Computed values

Task: estimate the PBEsol result for Cs2HgGeBr6 in P4/mmm (-3% equibiaxial strain in (001)).
Answer: lattice constant a 5.320 Å, lattice constant c 22.73 Å, density 5.258 g/cm³, mean distance to the nearest neighbour 2.895 Å, shortest distance from Hg to its first shell of neighbours 2.668 Å and longest distance from Hg to its first shell of neighbours 3.097 Å

In the lab, unstrained CsLaNb2O7 (P4/mmm) shows a = 3.908, c = 11.16 Å (296 K, diffraction).
Q: What does PBEsol give for Dion–Jacobson layered perovskite CsLaNb2O7 (uniaxial [001] strain of +1.5%)?
A: The lattice constant a is 3.868 Å, the lattice constant c is 11.41 Å, the density is 5.537 g/cm³, the mean distance to the nearest neighbour is 2.103 Å, the shortest distance from La to its first shell of neighbours is 2.671 Å and the longest distance from La to its first shell of neighbours is 2.735 Å.

Task: estimate the PBE result for Ru4GeSi3 in R3.
Answer: lattice constant a 6.724 Å, lattice constant c 8.348 Å, density 8.552 g/cm³, mean distance to the nearest neighbour 2.411 Å, shortest distance from Ge to its first shell of neighbours 2.441 Å and longest distance from Ge to its first shell of neighbours 2.979 Å

Task: estimate the PBEsol result for Sc2GaN3 in P-3m1 (+0.5% equibiaxial strain in (0001)).
Answer: lattice constant a 3.140 Å, lattice constant c 7.473 Å, density 5.249 g/cm³, mean distance to the nearest neighbour 2.189 Å, shortest distance from N to its first shell of neighbours 2.163 Å and longest distance from N to its first shell of neighbours 2.229 Å

Q: What does PBEsol give for Al2PAs in R3m (+3% equibiaxial strain in (0001))?
A: The lattice constant a is 4.060 Å, the lattice constant c is 19.02 Å, the density is 2.934 g/cm³, the mean distance to the nearest neighbour is 2.414 Å, the shortest distance from P to its first shell of neighbours is 2.374 Å and the longest distance from P to its first shell of neighbours is 2.446 Å.

Q: What does rev-vdW-DF2 give for Pb2SnO3 in P21/m (uniaxial [100] strain of -2.4%)?
A: The lattice constant a is 4.875 Å, the lattice constant b is 3.965 Å, the lattice constant c is 11.98 Å, the density is 8.336 g/cm³, the mean distance to the nearest neighbour is 2.266 Å and the shortest distance from Pb to its first shell of neighbours is 2.330 Å.

Measurements on unstrained Ca4As2O (I4/mmm) find a = 4.537 Å.
Task: estimate the PBEsol result for anti-Ruddlesden–Popper Ca4As2O in I4/mmm (-1% uniaxial strain along [001]).
Answer: lattice constant a 4.517 Å, lattice constant c 15.12 Å, density 3.509 g/cm³, mean distance to the nearest neighbour 2.537 Å, shortest distance from O to its first shell of neighbours 2.259 Å and longest distance from O to its first shell of neighbours 2.259 Å

Task: estimate the PBE result for Ca3Hf3Al2C2 in P-4m2 (+1% uniaxial strain along [110]).
Answer: lattice constant a 4.676 Å, lattice constant c 9.460 Å, density 5.891 g/cm³, mean distance to the nearest neighbour 2.498 Å, shortest distance from C to its first shell of neighbours 2.176 Å and longest distance from C to its first shell of neighbours 2.554 Å

Task: estimate the PBE+U result for Ta3V4ReO20 in Pm.
Answer: lattice constant a 7.018 Å, lattice constant b 5.587 Å, lattice constant c 12.04 Å and β of the conventional cell 90.30 °

Q: What does LDA give for PbCd3Se4 in Cm?
A: The lattice constant a is 15.12 Å, the lattice constant b is 4.335 Å, the lattice constant c is 6.982 Å, the density is 6.515 g/cm³, the mean distance to the nearest neighbour is 2.633 Å and the β of the conventional cell is 106.6 °.

Task: estimate the PBEsol result for Ge3Si in P3m1.
Answer: lattice constant a 3.947 Å, lattice constant c 6.508 Å, density 4.651 g/cm³, mean distance to the nearest neighbour 2.416 Å, shortest distance from Si to its first shell of neighbours 2.410 Å and longest distance from Si to its first shell of neighbours 2.410 Å

Task: estimate the PBE+D3(BJ) result for TaReSe4 in P-6m2 (P = 2 GPa).
Answer: lattice constant a 3.353 Å, lattice constant c 12.07 Å, density 9.656 g/cm³, mean distance to the nearest neighbour 2.545 Å and mean distance from the Ta site to its 6 nearest neighbours 2.575 Å

Task: estimate the LDA result for YZn3PAs2 in P-6m2.
Answer: lattice constant a 4.391 Å, lattice constant c 10.29 Å, density 4.503 g/cm³, mean distance to the nearest neighbour 2.367 Å, shortest distance from Zn to its first shell of neighbours 2.264 Å and longest distance from Zn to its first shell of neighbours 2.578 Å

Task: estimate the PBEsol result for an isolated sheet of MoVS4 (uniaxial strain εyy = +2%, y in-plane and ⊥ shortest lattice vector).
Answer: lattice constant a 3.125 Å, lattice constant b 5.559 Å, mean distance to the nearest neighbour 2.355 Å, height between the outermost atoms 3.035 Å, shortest distance from Mo to its first shell of neighbours 2.386 Å and longest distance from Mo to its first shell of neighbours 2.396 Å

Task: estimate the PBEsol result for Si5GeN8 in Pm (uniaxial [100] strain of -1.5%).
Answer: lattice constant a 7.563 Å, lattice constant b 2.944 Å, lattice constant c 7.711 Å, density 3.604 g/cm³, mean distance to the nearest neighbour 1.739 Å and shortest distance from N to its first shell of neighbours 1.721 Å

Experiment gives Si (Fd-3m) a = 5.43 Å (diamond, 300 K) and a density of 2.328 g/cm³ (cubic, 300 K).
Task: estimate the PBE result for Si.
Answer: lattice constant a 5.470 Å, density 2.279 g/cm³ and mean distance to the nearest neighbour 2.369 Å

Q: What does PBEsol give for MnFe4Co3 in Pm?
A: The lattice constant a is 4.861 Å, the lattice constant b is 3.974 Å, the lattice constant c is 4.872 Å, the density is 8.520 g/cm³, the mean distance to the nearest neighbour is 2.424 Å and the β of the conventional cell is 109.5 °.

Task: estimate the PBEsol result for HgZn2Sn in F-43m (P = 3 GPa).
Answer: lattice constant a 6.771 Å, density 9.629 g/cm³, mean distance to the nearest neighbour 2.932 Å, shortest distance from Zn to its first shell of neighbours 2.932 Å, longest distance from Zn to its first shell of neighbours 2.932 Å and change in volume -4.282 %

Experiment gives Ba2In2O5 (Ima2) a = 16.754, b = 6.105, c = 5.973 Å (diffraction, on the paper's own axes).
Q: What does PBEsol give for brownmillerite Ba2In2O5 (uniaxial [100] strain of -0.75%)?
A: The lattice constant a is 16.49 Å, the lattice constant b is 6.155 Å, the lattice constant c is 5.973 Å, the density is 6.403 g/cm³, the mean distance to the nearest neighbour is 2.210 Å and the shortest distance from O to its first shell of neighbours is 2.038 Å.

Q: What does PBEsol give for BaSrHf2O6 in P4/mmm?
A: The lattice constant a is 4.125 Å, the lattice constant c is 8.249 Å, the density is 8.020 g/cm³, the mean distance to the nearest neighbour is 2.224 Å, the shortest distance from Hf to its first shell of neighbours is 2.035 Å and the longest distance from Hf to its first shell of neighbours is 2.089 Å.

Task: estimate the PBE result for InB2N3 in Cm.
Answer: lattice constant a 4.805 Å, lattice constant b 8.250 Å, lattice constant c 3.582 Å, density 4.468 g/cm³, mean distance to the nearest neighbour 1.569 Å and β of the conventional cell 110.9 °

Measurements on CsBaI3 (phase not stated) find a density of 4.8 g/cm³ (single crystal, Eu-doped).
Task: estimate the r2SCAN result for CsBaI3 in Pnma.
Answer: lattice constant a 9.326 Å, lattice constant b 5.334 Å, lattice constant c 20.42 Å, density 4.256 g/cm³, mean distance to the nearest neighbour 3.540 Å and shortest distance from Ba to its first shell of neighbours 3.423 Å

Task: estimate the PBE+D3(BJ) result for W2MoReSe8 in P3m1 (-2% uniaxial strain along [1-100]).
Answer: lattice constant a 3.226 Å, lattice constant c 25.50 Å, density 9.162 g/cm³, mean distance to the nearest neighbour 2.517 Å, shortest distance from Se to its first shell of neighbours 2.511 Å and longest distance from Se to its first shell of neighbours 2.533 Å

Q: What does PBEsol give for RhCo3 in P-6m2 (uniaxial [0001] strain of +2.4%)?
A: The lattice constant a is 2.537 Å, the lattice constant c is 8.222 Å, the density is 10.13 g/cm³, the mean distance to the nearest neighbour is 2.476 Å, the shortest distance from Co to its first shell of neighbours is 2.456 Å and the longest distance from Co to its first shell of neighbours is 2.593 Å.